Calculated properties

## Cs<sub>3</sub>NiO<sub>6</sub> (Imma)
r2SCAN+U results
mean atomic volume: 23.3 Å³/atom

## BeV4N5 (R3m)
r²SCAN results
mean atomic volume: 8.3 Å³/atom

## Cu<sub>2</sub>LaNaP<sub>2</sub> (P6<sub>3</sub>/mmc)
r²SCAN results
mean atomic volume: 19.1 Å³/atom

## gallium monosulfide (R-3m)
r2SCAN+rVV10 results
mean atomic volume: 21.6 Å³/atom
experimental value: GaS (P63/mmc): volume = 21.57 Å³/atom (diffraction)

## Nb<sub>2</sub>NaO<sub>4</sub> (Pmm2), non-spin-polarized
r²SCAN results
mean atomic volume: 13.0 Å³/atom

## phosphoryl tribromide (Pnma)
r2SCAN+D4 results
mean atomic volume: 28.1 Å³/atom
experimental value: volume = 29.13 Å³/atom (diffraction)

## ordered RbNa<sub>0.5</sub>Li<sub>0.5</sub>Te (P-4m2)
r2SCAN+rVV10 results
mean atomic volume: 34.4 Å³/atom

## cubic perovskite rubidium tin triiodide
r²SCAN results
mean atomic volume: 47.7 Å³/atom
experimental value: RbSnI3 (Pnma): volume = 41.84 Å³/atom (diffraction)

## Gd<sub>2</sub>EuO<sub>4</sub> (Cmcm)
PBE results
mean atomic volume: 15.4 Å³/atom

## TlCuP2S6 (R3)
r2SCAN+rVV10 results
mean atomic volume: 21.4 Å³/atom

## TiMgSrO<sub>4</sub> (Aem2)
r²SCAN results
mean atomic volume: 12.1 Å³/atom

## WLi<sub>2</sub>Cl<sub>6</sub> (P-1)
r2SCAN+U results
mean atomic volume: 23.8 Å³/atom

## Cs2AgNiF6 (P4/mmm)
HSE06 results
mean atomic volume: 16.6 Å³/atom

## Mo<sub>5</sub>Li<sub>4</sub>O<sub>10</sub> (P-1)
r2SCAN+U results
mean atomic volume: 10.8 Å³/atom

## BeGaAsTe (R3m)
r²SCAN results
mean atomic volume: 22.7 Å³/atom

## ordered Cs<sub>0.5</sub>K<sub>0.5</sub>VCl<sub>3</sub> (P-6m2)
r2SCAN+U results
mean atomic volume: 26.8 Å³/atom

## arsenious oxide (P2<sub>1</sub>)
r2SCAN+D4 results
mean atomic volume: 17.3 Å³/atom
experimental value: As2O3 (P21/c): volume = 16.25 Å³/atom (100 K, diffraction)

## sodium metaperiodate (P2<sub>1</sub>/c)
r²SCAN results
mean atomic volume: 12.7 Å³/atom
experimental value: NaIO4 (I41/a): volume = 14.18 Å³/atom (diffraction)

## WCsCl<sub>5</sub> (C2/m)
r2SCAN+rVV10 results
mean atomic volume: 27.3 Å³/atom

## CdKP (P6<sub>3</sub>/mmc)
HSEsol results
mean atomic volume: 27.1 Å³/atom

## AuCsSb (P6<sub>3</sub>/mmc)
r²SCAN results
mean atomic volume: 37.1 Å³/atom

## Sn<sub>2</sub>Ir<sub>4</sub>Gd (I4/mcm)
PBE results
mean atomic volume: 19.6 Å³/atom

## Nb<sub>2</sub>Li<sub>3</sub>B<sub>6</sub> (P-6m2)
r²SCAN results
mean atomic volume: 11.3 Å³/atom

## As<sub>2</sub>Te (P-3m1)
r2SCAN+rVV10 results
mean atomic volume: 27.2 Å³/atom

## Cd<sub>4</sub>Au<sub>3</sub> (I-43d)
r²SCAN results
mean atomic volume: 20.5 Å³/atom

## NiZnCsF<sub>6</sub> (Imma)
r2SCAN+U results
mean atomic volume: 14.8 Å³/atom

## monoclinic lithium metatitanate
r2SCANh results
mean atomic volume: 8.7 Å³/atom
experimental value: volume = 8.86 Å³/atom (diffraction)

## PbHf2O5 (C2/m)
r²SCAN results
mean atomic volume: 14.0 Å³/atom

## GaNi<sub>9</sub> (P4/m)
PBE results
mean atomic volume: 11.1 Å³/atom

## LaLiCs<sub>2</sub>F<sub>6</sub> (Fm-3m)
r2SCAN0 results
mean atomic volume: 17.9 Å³/atom

## copper(II) sulphide (Pa-3), non-spin-polarized
PBE results
mean atomic volume: 16.2 Å³/atom
experimental value: CuS (P63/mmc): volume = 17.01 Å³/atom (diffraction)

## CrInF<sub>5</sub> (P-1)
r2SCAN+U+rVV10 results
mean atomic volume: 14.3 Å³/atom